| crystal | space group | case | experimental value | functional | remark | result |
|---|---|---|---|---|---|---|
| TiNbRh6Ga4 | Cmmm | - | - | DFT-PBEsol | - | density of states within about 0.4 eV of the Fermi energy 0.473 states/eV per atom; G_Hill 92.77 GPa; Hill Young's modulus EH 244.1 GPa; polycrystalline Poisson's ratio ν (Hill average) 0.316; polycrystalline longitudinal sound velocity 5.780 km/s; transverse sound velocity vt of the polycrystalline aggregate 2.998 km/s |
| Li2CuCl3 | I4/mmm | - | - | DFT-PBEsol | without LO-TO splitting | highest-frequency Γ mode without LO–TO splitting 270 1/cm |
| ferrous pyrophosphate | C2/m | uniaxial ε_[010] = +1%, ε⊥ = 0 | - | TASK | - | largest on-site spin moment 3.762 μB |
| La4InSbSe2 | P2/m | - | - | DFT-r2SCAN | - | formation enthalpy -1.62 eV per atom |
| MgZnSn2P4O16 | C2/m | - | - | DFT-r2SCAN | - | me* 0.49 m₀ |
| KBa2O6Br | R-3 | - | - | WC | - | me* 0.64 m₀ |
| C10H24P2O4 | C2/m | external pressure of 2 GPa | - | r²SCAN+D4 | doubtful | hole conductivity effective mass (directional harmonic mean) 2.409 m₀ |
| antifluorite magnesium germanide | Fm-3m | - | - | DFT-PBEsol | - | volume 21.4 Å³ per atom |
| Fe2Pt3Ni2 | Cm | - | - | DFT-PBEsol | - | magnetic moment per atom 1.14 μ_B/atom |
| Ga3As2Se | P-3m1 | - | - | SevenNet-l3i5 (machine-learned potential) | - | formation enthalpy -0.16 eV per atom |
| gallium(II) sulfide | Fm-3m | in the unit cell of GaSe | - | WC | - | density of states within about 0.2 eV of the Fermi energy 0.508 states/eV per atom; mean magnitude of the group velocity on the Fermi surface 7.448 10⁵ m/s |
| Pr2Zr2O5S2 | I4/mmm | external pressure of 5 GPa | - | DFT-PBEsol | - | volume 16.4 Å³ per atom |
| In4GaScN6 | Pmm2 | - | - | vdW-DF | - | hole conductivity effective mass (directional harmonic mean) 0.301 m₀ |
| Sc3NiGa3Ge2 | P-62m | - | - | DFT-HSE06 | - | compression modulus 101 GPa |
| TaRuPd4 | F-43m | - | - | MS-B86bl | - | volume 15.3 Å³ per atom |
| Zr4TiAl3 | Fmmm | - | - | DFT-r2SCAN | - | volume 19.7 Å³ per atom |
| Rh3Ni5 | I-4m2 | - | - | HSE12s | doubtful: the cell isn't fully relaxed | calculated Eg 0.00 eV |
| Ca4AsS2Cl | I4/mmm | - | - | DFT-HSE06 | - | a 5.778 Å; c 11.75 Å; density 2.834 g/cm^3; average distance from each atom to its closest neighbor 2.863 Å |
| Nb4AlGa | Cmmm | - | - | DFT-r2SCAN | - | density 7.514 g/cm^3; average distance from each atom to its closest neighbor 2.830 Å; a 4.871 Å; lattice constant b 8.724 Å; c 4.871 Å; average distance from the Nb site to its 9 nearest neighbors 2.845 Å |
| coesite (silica) | - | -1% equibiaxial strain in (100) | - | mBJ | - | hole conductivity effective mass (directional harmonic mean) 3.735 m₀ |
| orthorhombic inverse perovskite Ca3SiO | Pnma | external pressure of 1.5 GPa | Ca3SiO (Pnma) at ambient pressure: volume 20.98 Å³/atom (diffraction) | DFT-HSE06 | - | volume 20.5 Å³ per atom |
| L12 Ni3Fe | - | - | volume 11.14 Å³/atom (diffraction) | EAM (force field) | - | volume 10.4 Å³ per atom |
| HfRu5Si4 | P4/mmm | - | - | DFT-HSE06 | - | formation enthalpy -0.82 eV per atom |
| Ta2MnCuPt12 | I4/mmm | +1% biaxial strain in the (001) plane | - | DFT-PBEsol | - | calculated Eg 0.00 eV |
| Rb2MnBr4 | I4/mmm | on the lattice of Rb2MnCl4 | - | DFT-PBEsol | - | density of states within about 0.2 eV of the Fermi energy 0.061 states/eV per atom; spin polarization near EF -27.33 %; largest on-site spin moment 4.284 μB |
| Ga3As2Sb | P-3m1 | - | - | PET-OMat-S (machine-learned potential) | - | formation enthalpy 0.00 eV per atom |
| ZrTaTi2Si4 | Pmmm | - | - | PET-OMat-S (machine-learned potential) | - | volume 15.9 Å³ per atom |
| Ga5As2Sb3 | I-4m2 | uniaxial strain ε = +2.4% along [110] | - | GW (G0W0@r²SCAN) | - | calculated direct band gap 0.807 eV |
| Ta2SnS4Se2 | P3m1 | - | - | vdW-DF-cx | - | density of states within about 0.2 eV of the Fermi energy 0.696 states/eV per atom |
| NaLiNb2S4 | P-3m1 | - | - | DFT-PBEsol | - | elastic stiffness c13 40.75 GPa; elastic stiffness c33 141.7 GPa; elastic stiffness c44 48.51 GPa; polycrystalline Poisson's ratio ν (Hill average) 0.227; polycrystalline longitudinal sound velocity 6.132 km/s; transverse sound velocity vt of the polycrystalline aggregate 3.642 km/s |
| ZrPt2Se6 | C2/m | - | - | r²SCAN+D3(BJ) | - | calculated Eg 0.64 eV |
| C2H3AuClN | P2_1/m | - | - | M08-SO | - | calculated Eg 6.82 eV |